First-principles data

crystal  symmetry  system  functional  remark  result  measured
orthorhombic CuTlS  Pnma, no. 62  -  r²SCAN+rVV10  -  bulk modulus K 27 GPa  -
rhombohedral Mn2LiAsO6  R3, no. 146  element: Li  PBEsol+U+V (each end's U and V by linear response)  -  PBEsol+U+V average voltage for complete lithium deintercalation 4.49 V  -
tetragonal In8IrGd2  P4/mmm, no. 123  -  r²SCAN  -  net magnetic moment μ 0.00 μB per atom  -
rhombohedral chromic arsenite (CrAsO3)  R-3, no. 148  -  r²SCAN+rVV10  -  maximum local magnetic moment 2.32 μ_B; saturation magnetization 0.00 T; FM stabilisation energy against the most favourable competing order -144 meV per magnetic atom  -
Y2ScB4N  P63/mmc  -  r²SCAN  -  mean linear thermal expansion coefficient at 300 K within the full quasi-harmonic approximation (r2SCAN) 7.1 ppm/°C; fraction of the positive contribution to thermal expansion canceled by modes with negative Grüneisen parameters at 300 K (r2SCAN) 0.0 %  -
trigonal SnThF6  P3, no. 143  compare: mixture  PBE against the same mixture  -  ΔE_PBE vs. competing-phase mixture 41 meV atom⁻¹  -
Sr2FeMoO6  I4/m  -  r²SCAN  -  net magnetic moment μ 0.40 μB per atom  saturation moment per atom 0.35 μB (B-site ordered double perovskite, powder, 5 K, SQUID magnetometry)
trigonal RhNaS2  P-3m1, no. 164  -  r²SCAN+rVV10  -  net magnetic moment μ 0.00 μB per atom  -
cubic potassium metatantalate  -  -  derived from G0W0 with the Bethe-Salpeter equation (from r²SCAN)  -  calculated absolute difference between the optical band gap and 3.9 eV 0.24 eV  -
hexagonal CuLuSi  P6_3/mmc, no. 194  -  PBE  -  net magnetic moment μ 0.00 μB per atom  -
rhombohedral LuTlOS  R-3m, no. 166  -  r²SCAN+rVV10  -  ΔH_f -2.32 eV/atom  -
GaAl3Te6  P1  -  HSE06  -  calculated band gap 1.67 eV  -
tetragonal Au2RbAs  I4_1/amd, no. 141  -  HSEsol  -  V/N 33.1 Å^3/atom  -
orthorhombic dibarium ferrite (Ba2Fe2O5)  Cmcm, no. 63  -  r²SCAN+U  -  V/N 15.4 Å^3/atom  -
cubic Sc7As9  Fm-3m, no. 225  -  r²SCAN  -  volumetric mass density 4.98 g/cm^3; cohesive energy (E_coh) 4.68 eV/atom; density of states at the Fermi level 0.059 per eV per atom  -
Li5NbO5  I-4  -  r²SCANh  -  net magnetic moment μ 0.00 μB per atom  -
cubic SnPtMgLi  F-43m, no. 216  -  r²SCAN  -  rigidity modulus 45 GPa; elastic modulus 117 GPa  -
tetragonal Be4NaAs3  P4/mmm, no. 123  -  PBE  -  net magnetic moment μ 0.00 μB per atom  -
Mn3Cl8  C2/m  -  r²SCAN+rVV10  the magnetic order is undecided  net magnetic moment μ 0.28 μB per atom  -
hexagonal Cu6LaSr2  P6/mmm, no. 191  -  r²SCAN  -  net magnetic moment μ 0.00 μB per atom  -
hexagonal Fe3CsSb5  P6/mmm, no. 191  -  r²SCAN  the magnetic order is undecided  net magnetic moment μ 0.90 μB per atom  -
vanadomalayaite (VCaSiO5)  -  -  PBEsol  -  dominant hopping parameter t for the frontier d bands 0.438 eV; energy spread of the frontier d-orbital levels 0.56 eV; frontier d-band width W 1.89 eV; effective lattice dimensionality set by the strong intersite hopping amplitudes 1  -
Rb4Mn3Cl12  Cmmm  -  PBE  -  net magnetic moment μ 0.00 μB per atom  -
triclinic diiron trioxide (Fe2O3)  P1, no. 1  -  r²SCAN+U  -  V/N 10.9 Å^3/atom  Fe2O3 (R-3c): volume 10.09 Å³/atom (diffraction)